Calculated properties

Crystal, Space group, System, measured, Theory, Volume [Å³ per atom]
Cs2HfCl6 (caesium hafnium chloride), Fm-3m, -, -, HSE06 hybrid DFT, 33.8
Pd2In3, P-3m1, -, -, optB86b-vdW, 20.1
KBaSb, P4/nmm, -, -, DFT (PBEsol), 47.1
Cs2CoRhS4, Imm2, -, -, HSE06 hybrid DFT, 30.7
InLaAg2, Fm-3m, -, volume 22.90 Å³/atom (diffraction), PET-OMAD-S (machine-learned potential), 22.8
MgRhPtAu, Pmmm, -, -, SCAN+rVV10, 14.8
HfTiGeSi3, C2, -, -, DFT (PBEsol), 15.2
Rb2AuCuSe2, C2/m, -2% uniaxial strain along [001], -, SevenNet-0 (machine-learned potential), 34.7